formula, symmetry, system, functional, volume [Å³ per atom], experiment
LiLuC2O6, R-3, -, SevenNet-0 (machine-learned potential), 11, -
CsNbI6, R-3m, -, r2SCAN+D3(BJ), 48, -
In6P2AsSb3, P3m1, -, HISS, 30, -
CrNiP, P-62m, -, GGA-PBEsol, 11, -
MnIrCoGe, F-43m, -, r²SCAN, 13, -
Nb6Mn4CoPd, I4/mmm, -, r²SCAN, 16, -
ZnGa2Se4, P-42m, -, LDA, 23, -
TiPt2S2Se4, P3m1, -1.5% biaxial strain in the (0001) plane, r2SCAN+D3(BJ)-ATM, 21, -
MgCuPdZn, F-43m, -, MACE-MPA-0 (machine-learned potential), 15, -
AgCu2AsSe4, I-42m, -, PET-MAD-S 1.6 (machine-learned potential), 23, -
AlInW2O8, P-3m1, -, PET-OMat-S (machine-learned potential), 17, -
BaAg2SiSe4, I-42m, -, HSE, 27, -
SrYIn4, I-4m2, -, HSE, 30, -
Ta2GaB, Cm, -, HISS, 15, -
ScPt2In, P4/mmm, -, r2SCAN+SOC, 18, -
MgHg6Se5Te2, R3m, -, PET-OMAD-S+D3(BJ) (machine-learned potential), 29, -
Ta3Mo, Fm-3m, -, AM05+SOC, 17, -
Cs2ZnO2, Ibam, -, r²SCAN, 23, -
ScPtGa, P-62m, -, HISS+SOC, 17, -
RuB2-type OsB2, -, (001) in-plane biaxial strain of -2%, HSE, 9, unstrained OsB2 (Pmmn): volume = 9.14 Å³/atom (diffraction)
MgGeAs2, I-42d, under an applied pressure of 1.5 GPa, HSE, 24, -
ZrTiSi, I4/mmm, (001) in-plane biaxial strain of +2.4%, GGA-PBEsol, 18, -
PtAu4, I4/m, -0.75% biaxial strain in the (100) plane, EAM (force field), 17, -
LuZnPO, R-3m, -, MACE-MPA-0+D3(BJ) (machine-learned potential), 16, -